Simulation summary

According to r2SCAN, Cr$_{3}$GaB$_{4}$ (Pmmm, orthorhombic) (remark: the magnetic order is undecided) has a maximum local magnetic moment of 1.60 μ_B, a saturation magnetisation μ_0M_s of 0.00 T, a magnitude of the spin polarisation P at the Fermi energy of 0.0 % and an energy of the lowest non-ferromagnetic order relative to the ferromagnetic state of -3 meV per magnetic atom.
According to PBE, CsRh$_{2}$Se$_{2}$ (I4/mmm, tetragonal) has a maximum local magnetic moment of 0.39 μ_B, a saturation magnetisation μ_0M_s of 0.09 T, a magnitude of the spin polarisation P at the Fermi energy of 30 % and an energy of the lowest non-ferromagnetic order relative to the ferromagnetic state of 0.0 meV per magnetic atom.
At the PBEsol level, MgVIr2 (Fm-3m) (remark: the magnetic order is undecided) shows a maximum local magnetic moment of 0.68 μ_B, a saturation magnetisation μ_0M_s of 0.18 T, a magnitude of the spin polarisation P at the Fermi energy of 77 % and an energy of the lowest non-ferromagnetic order relative to the ferromagnetic state of 1 meV per magnetic atom.
At the r2SCAN level, EuZn$_{2}$P$_{2}$ (P$\bar{3}$m1, trigonal) (remark: the magnetic order is undecided) shows a maximum local magnetic moment of 6.79 μ_B, a saturation magnetisation μ_0M_s of 0.83 T, a magnitude of the spin polarisation P at the Fermi energy of 100 % and an energy of the lowest non-ferromagnetic order relative to the ferromagnetic state of 4 meV per magnetic atom. When it is measured, the saturation moment per atom is 1.4 μB (trigonal anti-La2O3 (CaAl2Si2) type, single crystal, in a saturating field, magnetisation versus field).
According to r2SCAN, TcMn$_{3}$Sb$_{2}$ (P$\bar{4}$m2, tetragonal) has a maximum local magnetic moment of 4.01 μ_B, a saturation magnetisation μ_0M_s of 0.47 T, a magnitude of the spin polarisation P at the Fermi energy of 26 % and an energy of the lowest non-ferromagnetic order relative to the ferromagnetic state of -55.2 meV per magnetic atom.
At the r2SCAN+rVV10 level, CrICl (Pmmn, orthorhombic) shows a maximum local magnetic moment of 3.49 μ_B, a saturation magnetisation μ_0M_s of 0.00 T and an energy of the lowest non-ferromagnetic order relative to the ferromagnetic state of -19 meV per magnetic atom.
At the r2SCAN level, Gd$_{3}$Pd (Pnma, orthorhombic) shows a maximum local magnetic moment of 7.31 μ_B, a saturation magnetisation μ_0M_s of 2.41 T, a magnitude of the spin polarisation P at the Fermi energy of 33 % and an energy of the lowest non-ferromagnetic order relative to the ferromagnetic state of 7 meV per magnetic atom.
According to r2SCAN+rVV10, BaYSb (I4/mmm, tetragonal) has a maximum local magnetic moment of 0.38 μ_B, a saturation magnetisation μ_0M_s of 0.11 T, a magnitude of the spin polarisation P at the Fermi energy of 50 % and an energy of the lowest non-ferromagnetic order relative to the ferromagnetic state of 12 meV per magnetic atom.
At the r2SCAN level, Pd$_{8}$P (P4/nmm, tetragonal) (remark: the magnetic order is undecided) shows a maximum local magnetic moment of 0.24 μ_B, a saturation magnetisation μ_0M_s of 0.05 T, a magnitude of the spin polarisation P at the Fermi energy of 37 % and an energy of the lowest non-ferromagnetic order relative to the ferromagnetic state of 0.0 meV per magnetic atom.
According to r2SCAN, Pr$_{3}$FeAl$_{3}$Si$_{2}$ (P$\bar{6}$2m, hexagonal) (remark: 4f moments left out) has a maximum local magnetic moment of 2.54 μ_B, a saturation magnetisation μ_0M_s of 0.00 T, a magnitude of the spin polarisation P at the Fermi energy of 0.0 % and an energy of the lowest non-ferromagnetic order relative to the ferromagnetic state of -232.8 meV per magnetic atom.
At the r2SCAN level, Tb$_{5}$Ni$_{2}$In (I4/mcm, tetragonal) (remark: 4f moments left out; the magnetic order is undecided) shows a maximum local magnetic moment of 0.02 μ_B, a saturation magnetisation μ_0M_s of 0.02 T, a magnitude of the spin polarisation P at the Fermi energy of 6 % and an energy of the lowest non-ferromagnetic order relative to the ferromagnetic state of 2 meV per magnetic atom.
According to r2SCAN, LuUSi (P4/nmm, tetragonal) has a maximum local magnetic moment of 1.62 μ_B, a saturation magnetisation μ_0M_s of 0.10 T, a magnitude of the spin polarisation P at the Fermi energy of 7 % and an energy of the lowest non-ferromagnetic order relative to the ferromagnetic state of -14 meV per magnetic atom.